Calculated properties

Compound & Space group & Case & Method & Remark & Result & lab value \\
\hline
CuPt-ordered In$_{0.5}$Ga$_{0.5}$P & - & (11-20)-oriented surface, slab thickness = 8.0 Å & DFT-r2SCAN & - & computed energy band gap 1.63 eV & bulk In0.5Ga0.5P (CuPt-ordered, R3m): band gap = 1.8 eV (298 K, approximate, spontaneously ordered sample) \\
TiHf$_{2}$SnO$_{8}$ & P3m1 & - & DFT-PBE & - & hole effective mass (harmonic mean over directions) 1.621 m₀ & - \\
CdMg$_{5}$Se$_{4}$S$_{2}$ & Cm & - & DFT-PBEsol & - & computed energy band gap 2.36 eV & - \\
NbTaO$_{5}$ & Pmm2 & Hf$_{\mathrm{Ta}}$ defect (5-fold site), substituted fraction x = 1/4 & DFT-PBE & - & lattice parameter along the a axis 3.876 Å; b 7.420 Å; c-axis lattice parameter 6.245 Å; ⟨d⟩ from the doped site to its 5 NNs 2.057 Å; relative change in volume per atom 1.086 % & - \\
PtCoGe$_{2}$ & Pmn2$_{1}$ & (100)-oriented surface, slab thickness = 3.6 Å & r²SCAN+rVV10 & - & density of states within about 0.2 eV of the Fermi energy 0.852 states/eV per atom & - \\
stishovite (SiO2) & P42/mnm & (001) surface, 6.7 Å film & r²SCAN+D4 & - & EA 4.30 eV & SiO2 (phase not stated): electron affinity = 0.9 eV \\
HfMgSi$_{2}$O$_{7}$ & C2 & Al$_{\mathrm{Si}}$ defect, substituted fraction x = 1/6 & DFT-r2SCAN & doubtful: it includes the strain energy of another functional's geometry & substitution energy E$_{sub}$ 2.46 eV & - \\
CdPbTe$_{2}$ & R-3m & neutral Pb$_{\mathrm{Cd}}$ defect, 28 atoms per supercell & DFT (LDA) & - & density of states within about 0.4 eV of the Fermi energy 0.170 states/eV per atom & - \\
Na$_{2}$KSbS$_{4}$ & I-42m & - & HSE06@PBE & - & computed minimum vertical band gap 3.072 eV & - \\
ScCoSi & Fmmm & - & PET-OMat-S (machine-learned potential) & - & mean atomic volume 14.7 Å3/atom & - \\
cinnabar CdTe & P3121 & (10-10) surface, 17.0 Å film & DFT-r2SCAN & - & EA 3.88 eV & CdTe (F-43m): electron affinity = 4.28 eV \\
PtRu$_{2}$ & Immm & (001)-oriented surface, slab thickness = 8.3 Å & DFT-PBE & - & mean nearest-neighbor separation 2.620 Å; vertical distance between the film's topmost and bottommost nuclei 6.550 Å; shortest interatomic distance d$_{min}$ 2.614 Å & - \\
ordered Zr$_{0.75}$Hf$_{0.25}$O$_{2}$ & Amm2 & - & DFT-PBEsol & - & lattice parameter along the a axis 3.580 Å; b 7.158 Å; c-axis lattice parameter 10.34 Å & - \\
Ni$_{2}$W$_{7}$Fe & Amm2 & - & DFT-PBEsol & - & mass per unit volume 17.01 g/cm^3; mean nearest-neighbor separation 2.584 Å; lattice parameter along the a axis 3.203 Å; b 4.253 Å; c-axis lattice parameter 20.93 Å; mean Fe–neighbor distance (8 nearest neighbors) 2.665 Å & - \\
BN & P-6m2 & sheet, 2 layers & rev-vdW-DF2 & - & computed minimum vertical band gap 4.547 eV & BN (hexagonal (layered), P63/mmc): smallest direct gap = 6.42 eV (film, 300 K, photocurrent excitation spectroscopy) \\
InAlO3 & P63/mmc & neutral Al vacancy, 30-atom cell, from the pure elements & DFT-r2SCAN & doubtful: it includes the strain energy of another functional's geometry & E$_{form}$ 12.53 eV & - \\